* indium antimonide InSb, (110) face, slab thickness = 6.9 Å: DFT (PBEsol) nearest-neighbor distance averaged over all atoms 2.815 Å, slab thickness between the outermost nuclei 5.154 Å, minimum nearest-neighbour distance 2.803 Å
* ThRu2Ge2 (I4/mmm), (100) surface, 8.5 Å film: r2SCAN+rVV10 density of states within about 0.2 eV of the Fermi energy 0.647 states/eV per atom
* SiO2 (110) surface (I-4), slab thickness = 6.3 Å: DFT (PBE) IP 8.13 eV [observed: SiO2 (amorphous): ionisation energy = 9.4 eV]
* Al4B4N7As (Pm), C_N defect (site 2 of 7), 7.14% C substitution: rVV10 (remark: doubtful: the k-mesh, or the interpolation on it, may be too coarse) density of states within about 0.4 eV of the Fermi energy 0.038 states/eV per atom
* ordered MoS1.5Se0.5 (C2/m), 2D slab, 2-layer slab: DFT (LDA) calculated energy gap 1.18 eV [observed: MoS1.5Se0.5 (alloy, P63/mmc): optical gap = 1.79 eV (1 layer, photoluminescence)]
* HfZrN2 (I41/amd), neutral N vacancy, 32-atom cell: DFT (PBE) density of states within about 0.4 eV of the Fermi energy 0.327 states/eV per atom
* beta-Sn (I41/amd), (100) surface, 14.8 Å film: DFT (PBE) specific surface energy 0.40 J/m² [observed: Sn (I41/amd): mean surface energy = 0.685 J/m² (in Sn vapour, wire stretching)]
* BaLa2HfO6 (P21/c), (001) surface, 17.4 Å film: WC CBM depth below vacuum 0.43 eV
* Ge3As4 (I-43d), Al_Ge defect, 1 out of 12: DFT (r2SCAN) calculated HOMO-LUMO energy gap ΔEHL 0.000 eV
* alpha-BiFeO3, V_Bi^× defect, calculated in a cell of 30 atoms: DFT (PBE) total spin moment per cell 1 μ_B, highest spin moment of any atom 3.440 μ_B
* intermetallic CoAgAl2 (110) surface (P4/mmm), slab thickness = 8.1 Å: DFT (r2SCAN) (remark: doubtful) specific surface energy 1.61 J/m²
* IrNi3 (R-3m): optB88-vdW density of states within about 0.2 eV of the Fermi energy 1.808 states/eV per atom, average vF 2.318 10⁵ m/s, DOS spin polarization near EF -40.56 %, highest spin moment of any atom 0.648 μ_B
* ordered Hf0.5Ti0.5O2 (100) surface (C2/m), slab thickness = 6.1 Å: PBE+U CBM depth below vacuum 3.11 eV
* Sn3SiSSe7 (P1): DFT (PBE) (remark: doubtful) directional harmonic mean hole mass ⟨1/mh*⟩⁻¹ 0.670 m₀
* CdZn2STe2 (Cm), neutral S vacancy, 36-atom cell: HSE06@PBE calculated largest energy gap near the Fermi level 1.761 eV, calculated HOMO-LUMO energy gap ΔEHL 1.761 eV
* zinc sulfide ZnS (Imm2): BLYP atomic volume 21.6 Å³ per atom [observed: ZnS (10-layer polytype, P63mc): volume = 19.76 Å³/atom (diffraction)]
* ordered Sn0.25Si0.75 (C2/m): GFN1-xTB (tight binding) Debye temperature derived from elastic moduli 370.6 K
* Hf3CN2 (110) surface (I4/mmm), slab thickness = 11.4 Å: DFT (r2SCAN) specific surface energy 1.74 J/m²
* intermetallic Co2AgCu (010) surface (Cm), slab thickness = 3.9 Å: DFT (PBEsol) vacuum work function 4.45 eV
* ordered In0.5Al0.5P (010) surface (Pmc21), slab thickness = 20.8 Å: DFT (PBE) (remark: doubtful: it includes the strain energy of another functional's geometry) specific surface energy 0.60 J/m²
* lead iron sulfide PbFe2S3 (Cmcm): SevenNet-0 (machine-learned potential) (remark: doubtful: it relaxed to a cell whose proportions differ from the given one's by over 8%) atomic volume 21.0 Å³ per atom
* Pt (Fm-3m), neutral N interstitial, 27-atom cell: rSCAN density of states within about 0.4 eV of the Fermi energy 1.195 states/eV per atom
* zincblende CdO, V_Cd^× defect, O-rich limit, 32-atom supercell: DFT (r2SCAN) defect formation enthalpy ΔHf 3.32 eV
* Cs2GeCl6 (111) surface (Fm-3m), slab thickness = 11.8 Å: PW91 IP 6.60 eV
* lanthanum bismuth aluminum oxide LaBiAl2O6 (P42/mcm): DFT (PBEsol) E_form -2.82 eV atom⁻¹
* wurtzite AlSb (P63mc), (10-10) surface, 7.5 Å film: AM05 (remark: doubtful: it includes the strain energy of another functional's geometry) specific surface energy 0.52 J/m²
* niobium boride NbB2, (11-20) surface slab, ca. 9 Å thick: DFT (PBE) vacuum work function 4.79 eV
* MgZnO2 (R-3m), neutral Zn vacancy, 52-atom cell, from the pure elements: DFT (LDA) (remark: doubtful: it includes the strain energy of another functional's geometry) defect formation enthalpy ΔHf 5.18 eV
* gallium selenide GaSe, As_Se defect in a sheet, 25% As substitution: DFT (r2SCAN) (remark: doubtful) vacuum work function 5.35 eV
* rock-salt HfN (Fm-3m), (001) surface, 13.6 Å film: DFT (r2SCAN) (remark: doubtful: it includes the strain energy of another functional's geometry) specific surface energy 1.60 J/m²
* niobium tungsten molybdenum carbide NbWMoC3 (P3m1), N_C defect (next to 3 Mo and 3 Nb), 1 out of 12: rev-vdW-DF2 density of states within about 0.4 eV of the Fermi energy 0.325 states/eV per atom
* wurtzite GaP (11-20) surface (P63mc), slab thickness = 9.6 Å: PBE+D3(BJ) IP 5.45 eV [observed: GaP (F-43m): ionisation energy = 6.01 eV]